{"compound": "C2H12FN6O3P", "space_group": "Cm, No. 8", "method": "HSE06 hybrid DFT", "calculated lowest direct bandgap [eV]": 6.55, "bandgap calculated with spin–orbit coupling (SOC) [eV]": 6.50}
{"compound": "Au(O2)F", "space_group": "C222_1, No. 20", "method": "HSE06 hybrid DFT", "calculated lowest direct bandgap [eV]": 2.25, "bandgap calculated with spin–orbit coupling (SOC) [eV]": 1.80, "calculated minimum vertical band gap in the presence of SOC [eV]": 2.17}
{"compound": "TlPdInCl6", "space_group": "P312", "method": "HSE06 hybrid DFT", "calculated lowest direct bandgap [eV]": 2.46}
{"compound": "MgBe2Te3", "space_group": "Cc", "method": "HSE06 hybrid DFT", "calculated lowest direct bandgap [eV]": 3.10, "bandgap calculated with spin–orbit coupling (SOC) [eV]": 2.47, "calculated minimum vertical band gap in the presence of SOC [eV]": 3.05}
{"compound": "Cu2PtBr5", "space_group": "P1, No. 1", "method": "HSE06 hybrid DFT", "calculated lowest direct bandgap [eV]": 0.96}
{"compound": "NaBaNdSi3O9", "space_group": "P212121", "method": "HSE06 hybrid DFT", "remark": "4f levels left out", "calculated lowest direct bandgap [eV]": 6.63}
{"compound": "TeO3", "space_group": "Pnma", "method": "GW (G0W0 from r²SCAN)", "calculated lowest direct bandgap [eV]": 3.34, "VBM quasiparticle weight Z": 0.75, "quasiparticle residue at the bottom of the conduction band": 0.79, "bandgap calculated with spin–orbit coupling (SOC) [eV]": 3.32, "calculated minimum vertical band gap in the presence of SOC [eV]": 3.35, "measured": "TeO3 (VF3-type rhombohedral (phase I, beta-TeO3), R-3c): band gap 3.25 eV (powder)"}
{"compound": "CaAgGe2O6", "space_group": "C2/c, No. 15", "method": "r2SCAN meta-GGA", "calculated lowest direct bandgap [eV]": 0.78}